SrCuSeF (space group P4/nmm)
functional: GW (G0W0 from HSE06)
calculated smallest direct gap: 2.556 eV
observed: SrCuSeF (P4/nmm): optical gap 2.8 eV (at an unstated temperature, by optical transmission, on a film)